{"compound": "BSeF", "space_group": "R3m", "method": "r2SCAN+D3(BJ)", "mean electron mass [electron masses]": 0.38}
{"compound": "In3AlP4", "space_group": "Pmm2", "method": "HISS", "calculated band gap [eV]": 2.44, "expt.": "In3AlP4 (alloy, P63mc): band gap 2.05 eV (nanostructure, 300 K, cathodoluminescence)"}